Task: estimate the r2SCAN result for Hg₂Zn₃Se₄Te in R3m.
Answer: volume per atom 26.6 Å3/atom

Task: estimate the PBEsol result for Ta8Ni3Pt in P422.
Answer: electronic DOS in a window of about ±0.4 eV centered on the Fermi energy 0.870 states/eV per atom

Task: estimate the WC result for Rh₄Ni₂In₂BC in I4/mmm.
Answer: calculated VBM–CBM gap 0.00 eV

Q: What does PBEsol give for K₂InH₅ in P4/mmm?
A: The elastic stiffness coefficient c13 is 9.49 GPa, the elastic stiffness coefficient c33 is 63.71 GPa, the elastic stiffness coefficient c44 is 9.97 GPa, the Poisson's ratio νH in the Hill approximation is 0.251, the polycrystalline longitudinal sound velocity is 3.655 km/s and the aggregate shear-wave velocity VS is 2.108 km/s.

Task: estimate the PBEsol result for RbVN₂ in Fd3̄m.
Answer: bulk modulus B 111 GPa

Q: What does PET-OMat-S (machine-learned potential) give for GdZn₂Ge₂ in I4/mmm?
A: The elastic stiffness coefficient c44 is 0.30 GPa and the Poisson's ratio νH in the Hill approximation is 0.415.

Q: What does HSE06 give for Rb₃SbTe₄ in I4̄3m?
A: The calculated VBM–CBM gap is 1.52 eV.

Task: estimate the r2SCAN result for Ru₃Mo₃Ni₂ in P4mm.
Answer: electronic DOS in a window of about ±0.2 eV centered on the Fermi energy 0.712 states/eV per atom, isotropic shear modulus μ (Hill approximation) 126.5 GPa, Hill Young's modulus EH 328.2 GPa, elastic stiffness coefficient c11 373.2 GPa, elastic stiffness coefficient c12 219.1 GPa and elastic stiffness coefficient c13 210.4 GPa

Q: What does GAM give for Hf₂ZrSiS₈ in P4̄2m?
A: The calculated VBM–CBM gap is 0.88 eV.

Q: What does HSE06+D3 give for Hf₄O₄TeS₃ in Amm2?
A: The ΔE relative to the I4mm ordered structure (57% unlike pairs) is 3.340 meV/atom.

Task: estimate the PBEsol result for V₃NbHf₂N₆ in P3m1.
Answer: heat of formation -1.41 eV atom⁻¹

Q: What does SevenNet-l3i5 (machine-learned potential) give for Bi₂Sb₄O₈BrCl in I4/mmm (remark: without LO-TO splitting)?
A: The highest Γ-point phonon frequency is 488 cm^-1.

Q: What does r2SCAN give for Cs₃InF₄ in R3m?
A: The heat of formation is -2.66 eV atom⁻¹.

Task: estimate the HSE06 result for VWB₄ in Pmmm (-2% uniaxial deformation along [100]).
Answer: calculated VBM–CBM gap 0.00 eV

Task: estimate the PBEsol result for WPt₅ in P4/mmm (external pressure of 10 GPa).
Answer: electronic DOS in a window of about ±0.2 eV centered on the Fermi energy 1.141 states/eV per atom

Task: estimate the PET-MAD-S 1.6 (machine-learned potential) result for BaMgF₄ in Cmcm.
Answer: volume per atom 14.2 Å3/atom
Experiment gives BaMgF4 (Cmc21) a volume of 14.50 Å³/atom (200 K, diffraction).